DFT results

Sc2Sb, (101) surface slab, about 7 Å thick / DFT (LDA) / work function 2.9 eV
CoAlGe (P4/nmm) / DFT (r2SCAN) / density of states within about 0.4 eV of the Fermi level 0.605 states/eV per atom
Co4Ni3 (P63/m) / MEAM (force field) / volume 11 Å³/atom
Au8Ag3Al2 (Cmmm), (010) surface, 22.4 Å film / TM / work function 4.3 eV
In8P5As3 (P3m1), Si substituting for P (site 5 of 5), 1 in 15 / DFT (PBEsol) / substitution energy 1.5 eV
Zr3Zn4Se (I4/mcm), Fe_Zn center, 1 in 16 / DFT (r2SCAN) / density of states within about 0.4 eV of the Fermi level 0.473 states/eV per atom / spin polarisation near the Fermi level -3.30 % / largest spin moment on one atom 2.680 μB
Cd3Zn4S3Te4 (R3m), P_S center (site 2 of 3), 1 in 9 / hybrid DFT (HSE06) / calculated widest gap near the Fermi level 1.021 eV / calculated gap between filled and empty levels 0.000 eV
W3CrCN3 (P3m1), neutral N_i center, 32-atom cell, from the pure elements / vdW-DF-cx (remark: doubtful: it includes the strain energy of another functional's geometry) / formation energy 3.3 eV
Li3As (P63/mmc), (0001) surface, 7.8 Å film / PBEsol+D3(BJ) / electron affinity 1.4 eV
Al2Fe25 (I4/mmm), middle pair / TM / density of states within about 0.4 eV of the Fermi level 0.860 states/eV per atom / spin polarisation near the Fermi level -26.29 % / net spin moment of the cell 60.75 μB / largest spin moment on one atom 2.490 μB
LaRuGe3 (I4mm), (100) surface, 8.8 Å film / optB88-vdW / calculated band gap 0.0 eV
FeNiAu2 (P4mm), Pd_Ni center, 1 in 8 / DFT (r2SCAN) (remark: doubtful: it relaxed to a cell whose proportions differ from the given one's by over 8%) / density of states within about 0.4 eV of the Fermi level 0.520 states/eV per atom / spin polarisation near the Fermi level -49.10 % / net spin moment of the cell 31.36 μB / largest spin moment on one atom 3.273 μB
TaMo (C2/m), (100) surface, 7.9 Å film / hybrid DFT (HSE06) / calculated band gap 0.0 eV
Y6AsN2S2 (C2/m) / SevenNet-0 (machine-learned potential) (remark: without LO-TO splitting) / highest zone-center phonon 317 cm-1
Ga5AlAs5Sb (Cm), P_Sb center, 1 in 4 / DFT (PBEsol) / calculated widest gap near the Fermi level 0.543 eV / calculated gap between filled and empty levels 0.543 eV
NbFe2In (Fm-3m), (110) surface, 8.6 Å film / HISS / largest spin moment on one atom 3.286 μB
ScAu8Ag2 (C2/m), (100) surface, 7.1 Å film / DFT (PBEsol) (remark: doubtful) / density of states within about 0.2 eV of the Fermi level 0.336 states/eV per atom
Sb2SeTe2 (P-1), neutral v_Te center (site 1 of 3), 30-atom cell / PBE0 (remark: doubtful) / calculated widest gap near the Fermi level 0.980 eV / calculated gap between filled and empty levels 0.980 eV [experiment: undoped Sb2SeTe2 (alloy, R-3m): band gap 0.24 eV (300 K, infrared transmission)]
Sn2Nb2O7 (C2/m), Ga substituting for Sn, 25% Ga / DFT (LDA) (remark: doubtful: differences from other cells or methods may come from unequal k-meshes, smearings or other settings) / largest spin moment on one atom 0.357 μB
InGa5Se5S (Cm), atomically thin sheet, 2 layers / DFT (LDA) (remark: doubtful) / ionization potential 5.5 eV
In6N2P3Sb (Pm), neutral In-on-P antisite (site 1 of 3), 24-atom cell, from the pure elements / hybrid DFT (HSE06) (remark: doubtful: it includes the strain energy of another functional's geometry) / formation energy 2.8 eV
CsFe2Sb2 (I4/mmm) / TM (remark: doubtful: the cells may differ in a second way, such as a distortion that only some of them made, so their differences needn't come from the stated change) / density of states within about 0.4 eV of the Fermi level 0.592 states/eV per atom / spin polarisation near the Fermi level 11.27 % / largest spin moment on one atom 2.036 μB
LaY3Hf3ZrO14 (R-3m) / SevenNet-0 (machine-learned potential) / elastic constant C44 86.96 GPa / highest zone-centre vibration of the computed cell 767.0 cm⁻¹ / energy of mixing from LaY3Hf4O14 and LaY3Zr4O14 in the R-3m structure 0.088 meV/atom / Poisson's ratio (Hill average) 0.282 / longitudinal speed of sound in a polycrystal 6.298 km/s / transverse speed of sound in a polycrystal 3.467 km/s
Ir3Co11 (P-6m2) / DFT (PBEsol) / density of states within about 0.4 eV of the Fermi level 1.162 states/eV per atom / spin polarisation near the Fermi level -21.74 % / largest spin moment on one atom 1.678 μB
Sr2AuZn3 (Fmmm) / DFT (r2SCAN) / lattice constant a 8.569 Å / lattice constant b 9.018 Å / lattice constant c 15.56 Å
HfOsAs (P-62m), (10-10) surface, 22.5 Å film / DFT (PBEsol) (remark: doubtful: the cells may differ in a second way, such as a distortion that only some of them made, so their differences needn't come from the stated change) / surface energy 2.3 J/m2
Mo2GaC, (10-10) surface slab, about 8 Å thick, with Sn for the outermost Ga / hybrid DFT (HSE06) / density of states within about 0.2 eV of the Fermi level 0.416 states/eV per atom
KMnCl3 (P4/mbm), (100) surface, 3.4 Å film / DFT (r2SCAN) (remark: not the ground state) / magnetic moment 1.0 μB/atom
BeZn2SeTe2 (P3m1), (11-20) surface, 8.2 Å film / BEEF-vdW / electron affinity 3.7 eV
ordered PbSe0.25Te0.75 (Pmmm), Sb_Pb center (site 2 of 3), 1 in 16 / MACE-MPA-0 (machine-learned potential) / substitution energy 0.9 eV
CdHg5Te6 (P31m) / DFT (PBEsol) / volume 35 Å³/atom
Zr5CN4 (Immm) / DFT (PBEsol) / calculated band gap 0.0 eV